[DFT (PBE)] ordered Ga0.2Al0.8P0.6As0.4 (Imm2), (100) facet, d_slab = 4.0 Å: nearest-neighbor distance averaged over all atoms = 2.333 Å, z_max − z_min of the slab's atomic positions = 2.787 Å, shortest interatomic distance d_min = 2.301 Å
[DFT (r2SCAN)] AlAs, (110) facet, d_slab = 8.0 Å: conduction band minimum below the vacuum level = 4.1 eV [experiment: AlAs (zincblende, F-43m): electron affinity 3.51 eV (298 K)]
[vdW-DF-cx] WMoSe4, sheet: ionization potential = 5.5 eV
[DFT (PBEsol)] WS2 (P63/mmc), 2D sheet, 2-layer slab: ionization potential = 5.3 eV [experiment: WS2 (R3m): ionisation energy 5.74 eV (film, 1 layer)]
[HSE06@PBE] thortveitite-type In2Si2O7, (110) facet, d_slab = 10.4 Å: theoretical E_gap = 4.2 eV
[DFT (PBEsol)] LiAsF6 (R-3), Sn-for-As substitution, substitution level 1/4 (remark: doubtful: two programs disagree under PBEsol): energy of substitution = 1.8 eV
[MACE-MPA-0 (machine-learned potential)] ordered Cd0.375Zn0.625S0.5Se0.5 (P1), neutral Zn antisite on the Cd site (site 1 of 3), 32-atom supercell, elemental reference states: formation energy = -0.2 eV
[DFT (PBEsol)] TiVSi4 (C2), Mn-for-Ti substitution, substitution level 1/6: a = 3.427 Å, b-axis lattice constant = 13.04 Å, unit-cell edge length c = 3.543 Å, mean dopant–neighbour distance over the 10 closest atoms = 2.560 Å, relative change in mean atomic volume = -0.802 %